Calculated properties

Crystal, Space group, System, Method, Result, observed
FrWCl7, P-1, -, r2SCAN, computed least direct gap 0.35 eV, -
strontium telluride, #194, -, HSE06, computed least direct gap 2.92 eV, SrTe (Fm-3m): smallest direct gap = 3.6 eV (optical spectroscopy)
Gd2NbO5, #13, -, r2SCAN, computed least direct gap 0.88 eV, -
V2OCl4, #12, -, HSE06+D3, computed least direct gap 2.78 eV; density 3.16 g/cm³, -
Zn3Fe2SiS8, P21, -, HSE06, computed least direct gap 2.44 eV, -
CrMoF7, C2, -, HSE06+D3, computed least direct gap 2.72 eV; density 4.01 g/cm³, -
PaMoO4, #109, -, r2SCAN, computed least direct gap 1.01 eV, -
LaCoGeO5, #55, no spin, r2SCAN+U+rVV10, computed least direct gap 1.98 eV, -
Hg2CdTe2S, #36, -, HSE06, computed least direct gap 0.66 eV; computed band gap with spin-orbit coupling 0.47 eV, -
CrGe2O6, #43, -, r2SCAN, computed least direct gap 0.40 eV, -
Au5SbS4, #146, -, r2SCAN+rVV10, computed least direct gap 1.94 eV, -
K2Na2Tc2O3(PO4)2, #155, -, HSE06, computed least direct gap 3.09 eV; density 3.34 g/cm³; energy above competing phases 47 meV/atom, -
Ta2O3, R-3, -, HSE06, computed least direct gap 1.05 eV, -
Li4TeO5, I4/m, -, HSE06, computed least direct gap 4.91 eV, -
magnesium acetylide, #136, -, HSE06, computed least direct gap 3.99 eV, -
Rb4NaGeO3(NH)(NH2), #15, -, HSE06, computed least direct gap 3.43 eV, -
Cs2HgTe, #225, -, HSE06, computed least direct gap 2.69 eV, -
Ag2CuAsO4, #1, -, HSE06, computed least direct gap 1.67 eV, -
Ag3B7O13Cl, #219, -, HSE06, computed least direct gap 1.90 eV; density 4.58 g/cm³, -
Sc2Te2Se, #15, -, r2SCAN+rVV10, computed least direct gap 0.37 eV, -
Al2Te3, Cc, -, r2SCAN+rVV10, computed least direct gap 1.89 eV, "Al2Te3 (hexagonal, P63mc): band gap = 2.3 eV"
Ca2SnS4, #63, -, r2SCAN+rVV10, computed least direct gap 1.87 eV, -
RbLiC2, P4/nmm, -, HSE06, computed least direct gap 5.47 eV, -
Cs2SnI4Cl2, #139, -, HSE06, computed least direct gap 1.44 eV, -
NiN2O2F4, #12, -, HSE06, computed least direct gap 2.44 eV, -
MnHfN2, Pna21, -, HSE06, computed least direct gap 3.22 eV, -
xenon dibromide, #83, -, r2SCAN+rVV10, computed least direct gap 2.36 eV, -
MnMo2O4, #46, -, HSE06, computed least direct gap 2.79 eV; density 6.56 g/cm³; energy above competing phases 67 meV/atom, -
AlMoO4, #65, -, HSE06, computed least direct gap 1.86 eV, -
cubic cesium potassium antimonide, -, -, HSE06, computed least direct gap 1.62 eV, "band gap = 1.0 eV (cubic, AlCu2Mn type, p-type)"
α-copper(II) arsenate, #14, -, r2SCAN+U, computed least direct gap 2.21 eV, -
NaScGaZr2N5, #156, -, HSE06, computed least direct gap 2.64 eV; computed band gap with spin-orbit coupling 1.85 eV, -